{"formula": "Ba2TiRuO6", "sg": "Amm2, no. 38", "xc": "WC", "calculated energy band gap [eV]": 0.00}
{"formula": "CdIn2S4", "sg": "Fd-3m, no. 227", "xc": "PBEsol", "calculated energy band gap [eV]": 1.17, "measured": "band gap = 2.3 eV (thiospinel, powder, UV-vis/NIR diffuse reflectance)"}
{"formula": "NaAuSe", "sg": "P4/nmm, no. 129", "case": "cell parameters taken from NaAgSe", "xc": "LDA (VWN)", "calculated energy band gap [eV]": 0.00}
{"formula": "MoSeTe", "sg": "P3m1, no. 156", "case": "P3m1 ordered phase, 7% dissimilar pairs", "xc": "PBE0", "calculated energy band gap [eV]": 1.54}
{"formula": "ordered CoSi0.5Ge0.5", "sg": "P4/mmm, no. 123", "xc": "LDA", "calculated energy band gap [eV]": 0.00}
{"formula": "YInAlN3", "sg": "P3m1, no. 156", "xc": "r2SCAN", "calculated energy band gap [eV]": 2.00}
{"formula": "Hf2SnGeO8", "sg": "Immm, no. 71", "case": "uniaxial strain ε = +2.4% along [100]", "xc": "PBEsol", "calculated energy band gap [eV]": 1.86}
{"formula": "In4TeSeS2", "sg": "P3m1, no. 156", "case": "(0001) in-plane biaxial strain of +3%, no out-of-plane cell relaxation", "xc": "PBE+D3(BJ)", "calculated energy band gap [eV]": 0.00}